First-principles data

LiCd2GaS4 (I-42m, tetragonal)
functional: vdW-DF-C09
heat of formation: -0.93 eV atom⁻¹

YLuAl2O6 (P4/mmm)
functional: r2SCAN
calculated electronic band gap: 3.50 eV

Cs4CdZnPb2 (C2/m, monoclinic)
functional: PBEsol
effective mass of electrons: 0.18 m_0

Cd7S3Te4 (R3m, rhombohedral)
functional: PBEsol+D3
heat of formation: -0.40 eV atom⁻¹

A15 V3Pt (Pm-3n, cubic), 3 GPa
functional: HSE06
electronic density of states near the Fermi level (within about 0.2 eV): 0.892 states/eV per atom

La2YCu3O6 (C2/m, monoclinic), under biaxial strain of -1.5% in the (001) plane
functional: PBEsol
cell parameter a: 15.35 Å
b: 3.655 Å
length of lattice vector c: 7.189 Å
crystallographic density Dx: 5.442 g/cc
average nearest-neighbour interatomic distance: 1.934 Å
shortest O–neighbor distance in the first coordination shell: 1.795 Å

SnS2 (P2_1/c, monoclinic), under biaxial strain of -2% in the (100) plane
functional: LDA
calculated direct band gap: 1.854 eV
experimental value: unstrained SnS2 (P-3m1): smallest direct gap = 2.88 eV (optical measurement)

WMo3Se8 (P-6m2), -3% biaxial strain in the (0001) plane
functional: r2SCAN+D3(BJ)
cell volume per atom: 19.6 A^3/atom

MgIn2SiSn2 (Ibam), on the lattice of MgIn2GaSn2
functional: HSE06
electronic density of states near the Fermi level (within about 0.4 eV): 0.320 states/eV per atom

TiNbSi4 (C2/m, monoclinic)
functional: MGGAC
electronic density of states near the Fermi level (within about 0.4 eV): 0.375 states/eV per atom

RuZrTaN2 (R3m)
functional: PBEsol
cell volume per atom: 12.1 A^3/atom

H3PSe4 (Cm, monoclinic)
functional: r2SCANh
calculated electronic band gap: 2.78 eV

Ir2Ga5 (C2/c), -2% uniaxial strain along [010]
functional: HSE03
cell volume per atom: 16.1 A^3/atom

Ga3Y4BN8 (P3m1, trigonal)
functional: r2SCAN
cell parameter a: 3.492 Å
length of lattice vector c: 21.59 Å
crystallographic density Dx: 5.008 g/cc
average nearest-neighbour interatomic distance: 1.981 Å

MgSnZn2O4 (P2/m)
functional: MACE-MPA-0 (machine-learned potential)
bulk modulus B0: 101 GPa

TaFe6Ga (P4/mmm, tetragonal), uniaxial strain ∥ [001]: +1.5%
functional: PBEsol
cell parameter a: 3.530 Å
length of lattice vector c: 7.705 Å
crystallographic density Dx: 10.13 g/cc
average nearest-neighbour interatomic distance: 2.496 Å
shortest Ta–neighbor distance in the first coordination shell: 2.496 Å
maximum first-shell bond length around tantalum: 2.677 Å

Al7P6Sb (Cm, monoclinic), uniaxial strain ∥ [010]: -0.75%
functional: r2SCAN
remark: doubtful
effective mass of electrons: 0.32 m_0

TaFe2 (Fd-3m, cubic)
functional: PET-OMat-S (machine-learned potential)
lowest optical-branch frequency at the BZ center (negative for an imaginary mode): 123.5 cm^-1

Ru3CuAl2 (P3m1, trigonal)
functional: LDA
electronic density of states near the Fermi level (within about 0.2 eV): 0.844 states/eV per atom

Al3BN2P2 (P3m1, trigonal)
functional: SevenNet-l3i5 (machine-learned potential)
bulk modulus B0: 129 GPa

TiFeNi2 (I4/mmm, tetragonal)
functional: optB86b-vdW
cell volume per atom: 11.7 A^3/atom

Mg2VPN4 (Fmm2, orthorhombic)
functional: MS-B86bl
magnetization M: 0.00 μB/atom

C4Cl3CoO4Ge (R3, rhombohedral), 0.5 GPa
functional: optB88-vdW
effective mass of electrons: 2.81 m_0

ZnIn2 (Fm-3m, cubic)
functional: PBEsol
remark: doubtful
average Fermi velocity: 13.69 10⁵ m/s

Sc3Hf2ZrIr6 (Cmmm, orthorhombic)
functional: BEEF-vdW
calculated electronic band gap: 0.00 eV

Ag5Ni4 (I4/mmm, tetragonal)
functional: PBEsol
calculated electronic band gap: 0.00 eV

TiAg5 (Cmmm, orthorhombic)
functional: HSE06
magnetization M: 0.30 μB/atom

Ta4RhSn (I422)
functional: PBEsol
heat of formation: -0.01 eV atom⁻¹

Sr3Ta2ZrO9 (P-3m1, trigonal)
functional: MACE-MPA-0 (machine-learned potential)
Hill-averaged shear modulus GH: 68.46 GPa
E_VRH: 180.5 GPa
elastic stiffness coefficient c11: 250.6 GPa
elastic stiffness coefficient c12: 111.8 GPa
elastic stiffness coefficient c13: 132.4 GPa
elastic stiffness coefficient c33: 235.0 GPa

C9H7N5 (P-1, triclinic), 3 GPa
functional: evGW0@PBEsol
calculated direct band gap: 5.949 eV

Ir3Cu2 (R-3m, rhombohedral)
functional: PBEsol
electronic density of states near the Fermi level (within about 0.2 eV): 0.918 states/eV per atom

TiNb4Mo (F-43m)
functional: PET-OMat-S (machine-learned potential)
heat of formation: 0.29 eV atom⁻¹